{"formula": "(100)-oriented ordered Mg0.8Cd0.2S surface", "sg": "#119", "case": "4.0 Å slab", "xc": "PBEsol", "electron affinity (EA) [eV]": 3.36}
{"formula": "Fe3Co2Ni7", "sg": "P2/m", "xc": "MEAM (force field)", "bulk modulus B0 [GPa]": 194}
{"formula": "rock salt ScS", "sg": "#225", "xc": "PBE", "DOS within ~0.4 eV of EF [states/eV per atom]": 0.565}
{"formula": "ZrTiSi2", "sg": "Pmn21", "case": "(100) surface, 3.7 Å film", "xc": "PBE", "specific surface energy [J m⁻²]": 1.88}
{"formula": "HfZrTi2S8", "sg": "P2", "xc": "SevenNet-l3i5 (machine-learned potential)", "mean atomic volume [A^3/atom]": 20.8}
{"formula": "HfSn2SiO8", "sg": "#65", "case": "N incorporated on the O sublattice (N_O) (next to 1 Si), 1/16 substitution", "xc": "PBEsol", "unit cell dimension a [angstrom]": 6.526, "cell length b [angstrom]": 6.563, "c-axis length [angstrom]": 6.214, "average distance from the dopant site to its nearest neighbor [angstrom]": 1.868, "change in average atomic volume [%]": 0.171}
{"formula": "body-centered cubic V", "xc": "PBEsol", "mean atomic volume [A^3/atom]": 13.0, "measured": "volume 13.88 Å³/atom (diffraction)"}
{"formula": "(0001)-oriented ilmenite CdSnO3 surface", "sg": "#148", "case": "15.0 Å slab", "xc": "PBEsol", "electron affinity (EA) [eV]": 5.00}
{"formula": "ordered NbS1.5Se0.5", "sg": "#156", "case": "neutral Nb vacancy defect (Vac_Nb) (next to 3 S and 3 Se), 24-atom host supercell", "xc": "PBE+D3(BJ)", "mean radial displacement of the defect's first coordination shell (positive outward) [angstrom]": 0.041, "maximum host-atom displacement [angstrom]": 0.178}
{"formula": "cotunnite-type SrH2", "sg": "Pnma", "case": "(001) surface, 10.8 Å film", "xc": "RPBE", "calculated bandgap [eV]": 3.06}
{"formula": "stumpflite (PtSb)", "xc": "PBE", "calculated bandgap [eV]": 0.00, "measured": "band gap 0 eV (B8_1, a metal, no gap)"}
{"formula": "InAl2As3", "sg": "#156", "case": "neutral interstitial H (H_i), relative to the pure elements, supercell of 54 atoms", "xc": "LDA", "remark": "doubtful: it includes the strain energy of another functional's geometry", "energy of formation [eV]": 1.12}